C5H12BaCl2O11P2 (C2/m): theory against experiment

Volume: measured: 11.50 Å³/atom (120 K, diffraction) | calculated: r2SCAN+rVV10 11.2 Å³/atom